Computed values

| compound | symmetry | theory | result | measured |
|---|---|---|---|---|
| ScCr6Ge6 | Amm2 | r²SCAN | mean linear thermal expansion at 300 K 18.2 ppm/K; fully quasi harmonic thermal expansion at 300 K 20.0 ppm/K; mean Gruneisen parameter at 300 K 1.77; thermal pressure at 300 K 4.5 MPa/K; zero point swelling 0.75 % of volume; volume at 300 K 15.50 Å³/atom | - |
| ordered MoSe0.5S1.5 | P3m1 | r2SCAN+rVV10 | mean linear thermal expansion at 300 K 7.5 ppm/K; mean linear thermal expansion from 300 to 1000 K 8.1 ppm/K; fully quasi harmonic thermal expansion at 300 K 7.9 ppm/K; mean Gruneisen parameter at 300 K 0.46; thermal pressure at 300 K 0.88 MPa/K; zero point swelling 0.38 % of volume | - |
| Ta3AlC2 MAX phase | - | r²SCAN | mean linear thermal expansion at 300 K 5.7 ppm/K; mean linear thermal expansion from 300 to 1000 K 6.7 ppm/K; fully quasi harmonic thermal expansion at 300 K 5.8 ppm/K; electrons part of thermal expansion 0.1 ppm/K; mean Gruneisen parameter at 300 K 1.62; thermal pressure at 300 K 4.0 MPa/K | - |
| Sc6WO12 | R-3 | r²SCAN | mean linear thermal expansion at 300 K 7.2 ppm/K; mean linear thermal expansion from 300 to 1000 K 8.6 ppm/K; fully quasi harmonic thermal expansion at 300 K 7.3 ppm/K; mean Gruneisen parameter at 300 K 1.38; thermal pressure at 300 K 3.8 MPa/K; zero point swelling 0.74 % of volume | - |
| pyrite-type nickel diphosphide | - | r²SCAN | mean linear thermal expansion at 300 K 7.3 ppm/K; mean linear thermal expansion from 300 to 1000 K 8.4 ppm/K; fully quasi harmonic thermal expansion at 300 K 7.5 ppm/K; electrons part of thermal expansion 0.1 ppm/K; mean Gruneisen parameter at 300 K 1.31; thermal pressure at 300 K 3.3 MPa/K | - |
| perovskite lanthanum indium oxide | - | r²SCAN | mean linear thermal expansion at 300 K 7.8 ppm/K; mean linear thermal expansion from 300 to 1000 K 8.9 ppm/K; fully quasi harmonic thermal expansion at 300 K 8.1 ppm/K; mean Gruneisen parameter at 300 K 1.47; thermal pressure at 300 K 3.6 MPa/K; zero point swelling 0.60 % of volume | linear thermal expansion coefficient = 8.4 10⁻⁶/K (polycrystal, 300 to 1100 K, quartz dilatometer) |
| Zr5Sb4 | P6_3/mcm | r²SCAN | mean linear thermal expansion at 300 K 10.8 ppm/K; mean linear thermal expansion from 300 to 1000 K 11.2 ppm/K; fully quasi harmonic thermal expansion at 300 K 11.5 ppm/K; electrons part of thermal expansion 0.1 ppm/K; mean Gruneisen parameter at 300 K 1.98; thermal pressure at 300 K 3.6 MPa/K | - |
| ZnInGaO4 | R3m | r²SCAN | mean linear thermal expansion at 300 K 6.0 ppm/K; mean linear thermal expansion from 300 to 1000 K 7.4 ppm/K; fully quasi harmonic thermal expansion at 300 K 6.1 ppm/K; mean Gruneisen parameter at 300 K 1.14; thermal pressure at 300 K 3.2 MPa/K; zero point swelling 0.71 % of volume | - |
| ordered LiTa0.5Nb0.5O3 | R3 | r²SCAN | mean linear thermal expansion at 300 K 12.2 ppm/K; mean linear thermal expansion from 300 to 1000 K 14.2 ppm/K; fully quasi harmonic thermal expansion at 300 K 13.0 ppm/K; mean Gruneisen parameter at 300 K 1.46; thermal pressure at 300 K 4.3 MPa/K; zero point swelling 1.08 % of volume | - |
| SrNi2P2 | I4/mmm | r²SCAN | mean linear thermal expansion at 300 K 13.2 ppm/K; fully quasi harmonic thermal expansion at 300 K 14.3 ppm/K; mean Gruneisen parameter at 300 K 1.31; thermal pressure at 300 K 3.0 MPa/K; zero point swelling 0.51 % of volume; volume at 300 K 17.01 Å³/atom | - |
| CuGa2AsTe2 | I-4m2 | r2SCAN+rVV10 | mean linear thermal expansion at 300 K 8.0 ppm/K; mean linear thermal expansion from 300 to 1000 K 8.4 ppm/K; fully quasi harmonic thermal expansion at 300 K 8.3 ppm/K; mean Gruneisen parameter at 300 K 0.96; thermal pressure at 300 K 1.5 MPa/K; zero point swelling 0.38 % of volume | - |
| Ni2Zn3Ge | Fd-3m | r²SCAN | mean linear thermal expansion at 300 K 16.0 ppm/K; mean linear thermal expansion from 300 to 1000 K 16.7 ppm/K; fully quasi harmonic thermal expansion at 300 K 17.7 ppm/K; electrons part of thermal expansion 0.1 ppm/K; mean Gruneisen parameter at 300 K 2.16; thermal pressure at 300 K 6.6 MPa/K | - |